Computed values

With rVV10, we obtain for H₄GeNCl₃ (R3, No. 146) (at 2 GPa) an average volume per atom of 15.5 Å³ per atom.

Calculations on TiBiTe₂ (titanium bismuth telluride) (P6̄m2, No. 187) with r²SCAN yield an average volume per atom of 29.8 Å³ per atom.

Calculations on ScPt₂Ga₄ intermetallic (R3̄m, No. 166) with r2SCAN+SOC yield an average volume per atom of 16.5 Å³ per atom.

With GGA-PBEsol, we obtain for CaSn₂S₃ (calcium tin sulfide) (I4/mmm, No. 139) an average volume per atom of 23.4 Å³ per atom.

With LDA, we obtain for Pt (R3̄m, No. 166) an average volume per atom of 14.9 Å³ per atom. Measurements on Pt (Fm-3m) find a volume of 15.08 Å³/atom (diffraction).

With GGA-PBEsol, we obtain for CrCu3 (Fm-3m) (remark: not the ground state) an average volume per atom of 12.0 Å³ per atom.

Calculations on In₂SnI₄ (indium tin iodide) (C2/m, No. 12) (at 0.5 GPa) with r²SCAN yield an average volume per atom of 39.2 Å³ per atom.

Calculations on ordered NbGa₀.₅Al₁.₅ (R3̄m, No. 166) (at 6 GPa) with r2SCAN+SOC yield an average volume per atom of 15.0 Å³ per atom.

With GFN1-xTB (tight binding), we obtain for laitakarite (Bi4Se3) (R-3m) (-3% uniaxial strain along [1-100]) an average volume per atom of 27.3 Å³ per atom. In the lab, unstrained Bi4Se3 (R-3m) shows a volume of 30.08 Å³/atom (diffraction).

Calculations on In₂Se₂S (Cm, No. 8) with rVV10 yield an average volume per atom of 27.3 Å³ per atom.

Calculations on NbPdAl intermetallic (P6₃/mmc, No. 194) with mBEEF yield an average volume per atom of 15.4 Å³ per atom.

Calculations on Mo₂Ta₂CN (Imm2, No. 44) with r2SCAN+SOC yield an average volume per atom of 12.7 Å³ per atom.

Calculations on Ag₂BaSiS₄ (I4̄2m, No. 121) with PET-OMat-S+D3(BJ) (machine-learned potential) yield an average volume per atom of 22.4 Å³ per atom.

Calculations on ZrTe (P-6m2) (+0.75% uniaxial strain along [11-20]) with GGA-PBEsol yield an average volume per atom of 23.4 Å³ per atom. In experiments on unstrained ZrTe (P-6m2), the volume is 23.63 Å³/atom (diffraction).

Calculations on CaRuCoAs₂ (calcium ruthenium cobalt arsenide) (I4̄m2, No. 119) with r2SCAN+SOC yield an average volume per atom of 17.7 Å³ per atom.

Calculations on Pd₃In intermetallic (Pm3̄m, No. 221) with LDA yield an average volume per atom of 15.2 Å³ per atom.

With LDA, we obtain for MgZrIrIn (F-43m) an average volume per atom of 17.2 Å³ per atom.

With PBEsol+D3, we obtain for SbNTe (P2₁/c, No. 14) an average volume per atom of 30.3 Å³ per atom.

Calculations on BiIn₂ScTe₆ (bismuth indium scandium telluride) (Cm, No. 8) with r2SCAN+D3(BJ) yield an average volume per atom of 32.4 Å³ per atom.

Calculations on Cu4Zn2Si2SeS7 (Pm) with PET-OMAD-S (machine-learned potential) yield an average volume per atom of 17.9 Å³ per atom.

With GGA-PBEsol, we obtain for Cd3MgS2Te2 (R3m) an average volume per atom of 28.8 Å³ per atom.

With LDA, we obtain for WC-type NbN (P6̄m2, No. 187) (-2% uniaxial strain along [11-20]) an average volume per atom of 10.3 Å³ per atom. In the lab, unstrained NbN (P-6m2) shows a volume of 10.44 Å³/atom (diffraction).

Calculations on NBrCl (P-1) (+1.6% biaxial strain in the (100) plane) with r2SCAN+D3(BJ) yield an average volume per atom of 27.8 Å³ per atom.

Calculations on CoFeMn₂Ba₂P₄ (C222, No. 21) (at 6 GPa) with HSEsol+SOC yield an average volume per atom of 16.2 Å³ per atom.

Calculations on SnCdPAs (R3m, No. 160) with r²SCAN yield an average volume per atom of 27.2 Å³ per atom.

With rev-vdW-DF2, we obtain for Ti₂CN (P3m1, No. 156) an average volume per atom of 9.8 Å³ per atom.

With GGA-PBEsol, we obtain for RuPt₂Li intermetallic (P4/mmm, No. 123) an average volume per atom of 14.0 Å³ per atom.

Calculations on Pt₂AuAg₃ intermetallic (P4/mmm, No. 123) (at 3 GPa) with HSE yield an average volume per atom of 16.3 Å³ per atom.

With GGA-PBEsol, we obtain for Zn₄Mg₂Se₄STe (P1, No. 1) an average volume per atom of 23.9 Å³ per atom.

With r2SCAN0, we obtain for Na₂SiSeO₆ (R3, No. 146) an average volume per atom of 10.2 Å³ per atom.

Calculations on tetragonal WO₃ (P4/nmm, No. 129) (-3.6% biaxial strain in the (100) plane) with HSE (remark: doubtful: the cell's symmetry or starting geometry may have kept it from a lower structure) yield an average volume per atom of 13.5 Å³ per atom. Experimentally, unstrained WO3 (P4/nmm) has a volume of 13.83 Å³/atom (diffraction).

With GGA-PBEsol, we obtain for YBaS₂F (P4/mmm, No. 123) an average volume per atom of 24.1 Å³ per atom.